| Formula | Symmetry | Case | Functional | Remark | Volume [Å³/atom] | expt. |
|---|---|---|---|---|---|---|
| Sn2Si3CGe4 | R3m | - | PET-OMAD-S (machine-learned potential) | - | 21 | - |
| PtCu | P4/mmm | at 3 GPa | MEAM (force field) | - | 13 | - |
| RbCaMn4Sb4 | P4/mmm | - | PBE | - | 26 | - |
| SbTaBr8 | P2/m | - | optB88-vdW | - | 31 | - |
| B2 NiMn | Pm-3m | at 5 GPa | PBEsol | - | 12 | NiMn (Pm-3m) at ambient pressure: volume 13.23 Å³/atom (diffraction) |
| Mg3Cd3Mn2O8 | Pmm2 | - | PBE | not the ground state | 12 | - |
| Pb7S6Se | C2/m | - | PBEsol | - | 26 | - |
| Cd2Zn6S5Se3 | P3m1 | +1% biaxial strain in the (11-20) plane | Stillinger-Weber (force field) | - | 22 | - |
| B1 sodium bromide | - | +2.4% biaxial strain in the (001) plane | PBE | - | 28 | unstrained NaBr (Fm-3m): volume 26.64 Å³/atom (diffraction) |
| ZnGa2 | Fm-3m | - | WC | - | 18 | - |
| Y2InN3 | Immm | - | PBE | - | 14 | - |
| CdMg4S5 | R3m | - | r2SCAN | - | 23 | - |
| Si (elemental silicon) | - | - | r2SCAN | - | 20 | volume 20.02 Å³/atom (diffraction) |
| Ta5Ti2C6Si | R3m | - | PBEsol | - | 12 | - |
| α-gallia | R-3c | at 1.5 GPa | revPBE | - | 10 | Ga2O3 (C2/m) at ambient pressure: volume 10.44 Å³/atom (273 K, diffraction) |
| CoZnO2 | P3m1 | no spin | PBE+U | - | 11 | - |
| Zn2SSe | P3m1 | - | PBEsol | - | 21 | - |
| Ta4Nb3C7 | R-3m | +2% biaxial strain in the (0001) plane | PET-OMat-S (machine-learned potential) | - | 12 | - |
| MnHgTe2 | R3m | - | PET-OMat-S (machine-learned potential) | not the ground state | 34 | - |
| cubic Hf3N4 | I-43d | - | PBEsol | - | 10 | volume 10.75 Å³/atom (diffraction) |
| SiSn | P63/mmc | - | PET-OMat-S (machine-learned potential) | - | 23 | - |
| Ni (nickel) | - | +1.5% biaxial strain in the (111) plane | PBEsol | - | 11 | unstrained Ni (Fm-3m): volume 10.94 Å³/atom (293 K, diffraction) |
| PdFe | R-3m | - | PBE | - | 14 | - |
| HfGeSi | C2/c | - | WC | - | 17 | - |